C12: calculated and measured

hcp Ti
- calculated, PET-OMAD-S (machine-learned potential): 79.09 GPa
- calculated, GGA-PBEsol: 92.8 GPa
- calculated, GGA-PBE: 85.4 GPa
- calculated, DFT-LDA: 94.4 GPa
- calculated, r2SCAN meta-GGA: 89.14 GPa
- experiment: 92 GPa (α, hexagonal close-packed, single crystal, 298 K, adiabatic)
- experiment: 90 GPa (experimental value quoted from Landolt-Börnstein)
- experiment: 93 GPa (hexagonal, single crystal)

fcc Ca
- calculated, r2SCAN meta-GGA: 15.5 GPa
- calculated, HSEsol: 14.5 GPa
- calculated, DFT-LDA: 16.85 GPa
- calculated, PET-OMat-S (machine-learned potential): 14.31 GPa
- calculated, GGA-PBEsol: 15.58 GPa
- experiment: 18 GPa
- experiment: 16 GPa (single crystal)
- experiment: 18.22 GPa (inelastic neutron scattering)
- experiment: 18.2 GPa

ferroelectric LiNbO3
- calculated, r2SCAN meta-GGA: 61.9 GPa
- calculated, HSE06 hybrid DFT: 61 GPa
- calculated, DFT-LDA: 65.27 GPa
- calculated, vdW-DF: 57.08 GPa
- calculated, WC: 58.6 GPa
- experiment: 54.63 GPa (296 K, ultrasonic velocities)
- experiment: 53 GPa (trigonal, single crystal, 298 K)
- experiment: 54.7 GPa (trigonal ferroelectric, point group 3m, single crystal, 298 K, impedance spectroscopy resonance)
- experiment: 54 GPa (trigonal, single crystal, 298 K, adiabatic)

zinc-blende GaP (F-43m)
- calculated, GGA-PBEsol: 60.04 GPa
- calculated, HSE06 hybrid DFT: 60.2 GPa
- calculated, DFT-LDA: 63.55 GPa
- calculated, GGA-PBE: 52.35 GPa
- calculated, r2SCAN meta-GGA: 63.77 GPa
- experiment: 62.03 GPa
- experiment: 62 GPa
- experiment: 65.2 GPa (zinc blende)

tellurobismuthite (Bi2Te3)
- calculated, vdW-DF-cx: 17.3 GPa
- calculated, PBE0: 16.5 GPa
- calculated, GGA-PBEsol: 18.4 GPa
- calculated, DFT-LDA: 20.6 GPa
- calculated, GGA-PBE: 13.7 GPa
- experiment: 21.8 GPa (280 K, ultrasound)
- experiment: 21.77 GPa (single crystal, 300 K)

EuTe (Fm-3m)
- calculated, GGA-PBEsol: 3.81 GPa
- calculated, PET-OMat-S (machine-learned potential): 8.02 GPa
- calculated, r2SCAN+rVV10: 5.79 GPa
- experiment: 6.7 GPa (single crystal, 77.6 K, ultrasonic velocities)

rock-salt HfN (Fm-3m)
- calculated, DFT-LDA: 117 GPa
- calculated, GGA-PBEsol: 112.3 GPa
- calculated, TPSS: 107.7 GPa
- calculated, r2SCAN meta-GGA: 122.2 GPa
- calculated, HSE06 hybrid DFT: 121.2 GPa
- experiment: 119 GPa (rock salt)

Ti5Si3 (P63/mcm)
- calculated, DFT-LDA: 127 GPa
- calculated, PBE0: 129 GPa
- calculated, GGA-PBEsol: 119 GPa
- calculated, r2SCAN meta-GGA: 116 GPa
- calculated, HSE06 hybrid DFT: 122 GPa
- experiment: 106 GPa (single crystal, rectangular parallelepiped resonance)

B1 LiH
- calculated, GGA-PBEsol: 10.41 GPa
- calculated, r2SCAN+D3: 10.8 GPa
- calculated, B3LYP: 16.6 GPa
- calculated, HSE06 hybrid DFT: 12.6 GPa
- calculated, r2SCAN meta-GGA: 12.6 GPa
- experiment: 14.8 GPa (NaCl type, single crystal, 298 K, 7Li isotope, ultrasonic)
- experiment: 15.4 GPa (single crystal, 298 K, 7Li isotope, adiabatic)
- experiment: 15 GPa (single crystal, ultrasonic)

Cs2AgBiBr6 (Fm-3m)
- calculated, HSEsol: 16.8 GPa
- calculated, PBE0: 15.1 GPa
- calculated, DFT-LDA: 20 GPa
- calculated, rev-vdW-DF2: 16.2 GPa
- calculated, HSE06 hybrid DFT: 15.1 GPa
- experiment: 19.4 GPa (single crystal, 293 K, Brillouin light scattering)
- experiment: 17.6 GPa (by inelastic x-ray scattering, on a single crystal)

Mo5SiB2 (I4/mcm)
- calculated, r2SCAN meta-GGA: 173 GPa
- experiment: 166 GPa (single crystal)

trigonal Te (P3121)
- calculated, r2SCAN meta-GGA: 5.24 GPa
- calculated, PBE+D3: 11.38 GPa
- calculated, GGA-PBEsol: 13.1 GPa
- calculated, RPBE+D3: 6.68 GPa
- calculated, r2SCAN+D3(BJ): 7.2 GPa
- experiment: 8.45 GPa (single crystal)
- experiment: 8.6 GPa (trigonal, single crystal, constant electric field)
- experiment: 9 GPa (single crystal, 293 K, ultrasonic)
- experiment: 8 GPa

α-AlPO4
- calculated, r2SCAN meta-GGA: 10.7 GPa
- experiment: 10.5 GPa (berlinite, single crystal)
- experiment: 7.2 GPa (berlinite, single crystal)
- experiment: 9.3 GPa (berlinite, single crystal, approximately constant field)

YNi2B2C (I4/mmm)
- calculated, r2SCAN meta-GGA: 146 GPa
- calculated, DFT-LDA: 164 GPa
- calculated, HSE06 hybrid DFT: 135 GPa
- calculated, PBE0: 150 GPa
- calculated, GGA-PBE: 136 GPa
- experiment: 157 GPa (single crystal, 300 K, resonant ultrasound spectroscopy)
- experiment: 143.9 GPa (77 K, ultrasonic phase method)
- experiment: 145 GPa (300 K, time of flight)

cubic ZrO2 (Fm-3m)
- calculated, SevenNet-0 (machine-learned potential): 115.9 GPa
- calculated, GGA-PBEsol: 107.2 GPa
- calculated, PET-OMat-S (machine-learned potential): 93.87 GPa
- calculated, GGA-PBE: 93.85 GPa
- calculated, r2SCAN meta-GGA: 104 GPa
- experiment: 110 GPa (cubic, single crystal)

rutile SnO2 (P42/mnm)
- calculated, PBE0: 176 GPa
- calculated, DFT-LDA: 180.1 GPa
- calculated, r2SCAN meta-GGA: 174.9 GPa
- calculated, HSE06 hybrid DFT: 173.3 GPa
- calculated, GGA-PBE: 139.8 GPa
- experiment: 177.2 GPa (cassiterite (rutile structure), 298 K)